Computed values

RuRh2In (Fm-3m) by BLYP => magnetic moment 0.7 μB/atom
discandium carbide (Fd-3m, #227) by hybrid DFT (HSE06) (remark: doubtful: it includes the strain energy of another functional's geometry) => formation energy per atom -0.6 eV/atom
Sn3Se4Te2 (P3m1, #156), at 1 gigapascals by r2SCAN+D3(BJ) => calculated band gap 0.0 eV
NiPt2Cr (P4/mmm, #123) by DFT (r2SCAN) => V/N 14 A^3/atom
Lu2C3N6 (R32, #155), (10-10)-plane biaxial strain: +2.25% by AM05 => V/N 15 A^3/atom [lab value: unstrained Lu2C3N6 (R32): volume = 15.16 Å³/atom (293 K, diffraction)]
Pb3S2Se (P-3m1, #164) by DFT-PBEsol => C33 83.19 GPa, C44 50.07 GPa, Poisson's ratio (Voigt–Reuss–Hill average) 0.267, speed of sound (longitudinal, polycrystalline) 3.559 km s⁻¹, aggregate shear-wave velocity VS 2.008 km s⁻¹, elastic Debye temperature θD 222.9 K
Zn6ZrLa (P-6m2, #187) by hybrid DFT (HSE06) (remark: doubtful: it includes the strain energy of another functional's geometry) => formation energy per atom -0.2 eV/atom
In7P5As2 (R3m, #160) by SCAN+rVV10 => directional harmonic mean hole mass ⟨1/mh*⟩⁻¹ 0.119 m0